Simulation summary

CuSiO3 (#51) (-1.6% biaxial strain in the (001) plane) was studied in AM05+SOC (remark: not the ground state), where its net moment equals 0.20 μB/atom.

When FeNiSb (C1_b half-Heusler, F-43m) is measured, the saturation moment per atom is 0.787 μB. FeNiSb (#189) was studied in HSE (remark: not the ground state), where its net moment equals 1.00 μB/atom.

Within GGA-PBEsol, Ag2Ni5 (I4/mmm) is found to have a net moment of 0.38 μB/atom.

Mn7InN2 (#123) was studied in SOGGA (remark: doubtful), where its net moment equals 0.05 μB/atom.

C16H24I4CuN2 (#5) was studied in rVV10, where its net moment equals 0.02 μB/atom.

As measured, FeNi2 (alloy, Fm-3m) has a saturation moment per atom of 1.444 μB (2 K, SQUID). Within WC, FeNi2 (#164) is found to have a net moment of 1.27 μB/atom.

Within HSEsol, CaCr2O5 (#11) (remark: not the ground state) is found to have a net moment of 0.00 μB/atom.

Within SOGGA, Ti3Co13 (#187) is found to have a net moment of 0.95 μB/atom.

Within HSE, KCoBr3 (#194) (spins ferromagnetic) is found to have a net moment of 0.60 μB/atom.

Within AM05+SOC, 2H-VTe2 (#194) is found to have a net moment of 0.29 μB/atom.

Within GGA-PBEsol, Cr4Al3 (I4/mmm) (+1.6% biaxial strain in the (001) plane) (remark: doubtful) is found to have a net moment of 0.11 μB/atom.

Within HSE, Ba3ScRu2O9 (#164) is found to have a net moment of 0.06 μB/atom.

Within GGA-PBEsol, Ni5Si (Cmmm) (+0.8% biaxial strain in the (001) plane) is found to have a net moment of 0.11 μB/atom.

Within r²SCAN+D3(BJ), VPtS3Se (#156) (spins ferromagnetic) is found to have a net moment of 0.17 μB/atom.

Within HSE, Fe5CoPd2Ni2 (P4/mmm) (+1% biaxial strain in the (001) plane) (remark: doubtful: it relaxed to a cell whose proportions differ from the given one's by over 8%) is found to have a net moment of 2.13 μB/atom.

Within HSE, MgMnRhPt (F-43m) is found to have a net moment of 1.21 μB/atom.